First-principles data

Compound, Space group, System, Theory, Enthalpy of formation [eV atom⁻¹], experiment
CrPSe4, C2/m, -, r2SCAN+rVV10, -0.42, -
Li5Cu2O4(O2)2, Pm, -, PBE, -1.12, -
TlNiBrCl2, I4/mcm, -, r2SCAN+U+rVV10, -0.95, -
Heusler ScCu2In, Fm-3m, -, r2SCAN, -0.36, -
Tl3SbS3, R3m, -, r2SCAN+rVV10, -0.29, -
Cu2MgO4, R-3m, -, r2SCAN, -1.12, -
RbYCdO3, Cmcm, -, r2SCAN+rVV10, -2.28, -
CsAu3Se2, P-3m1, -, HSE06, -0.56, -
Sb2TeSe2, R3m, -, rev-vdW-DF2, -0.22, -
YGa, Cmcm, -, PBE, -0.67, "formation enthalpy -140 kJ/mol (powder, high-temperature direct synthesis calorimetry)"
Rb3NiO4, I-42m, -, r2SCAN, -1.09, -
Tl2Hg2CdTe4, Cc, -, r2SCAN+rVV10, -0.29, -
orthorhombic CsPbBr3, Pnma, -, r2SCAN, -1.50, -
PtTeCl, Pnma, -, HSEsol, -0.50, -
Mn2FeH6, Fm-3m, -, r2SCAN, -0.11, -
NdRe2Si2, I4/mmm, -, r2SCAN, -0.47, -
CuMn2O6, P-31m, -, r2SCAN, -1.40, -
MgTi2Rh5Pd4, Pmm2, -, r2SCAN, -0.58, -
Sb4Te2Se, R-3m, -, PBE, -0.13, -
Nb3Os5Si4, Pm, -, PBE, -0.45, -
MnVO3(SO4), P1, -, r2SCAN+U+rVV10, -1.88, -
NbHg, P4/nmm, -, r2SCAN, 0.16, -
Rb3HgBr5, I4/mcm, -, r2SCAN+rVV10, -1.51, -
YMnPt, Pnma, no spin, r2SCAN, -0.32, -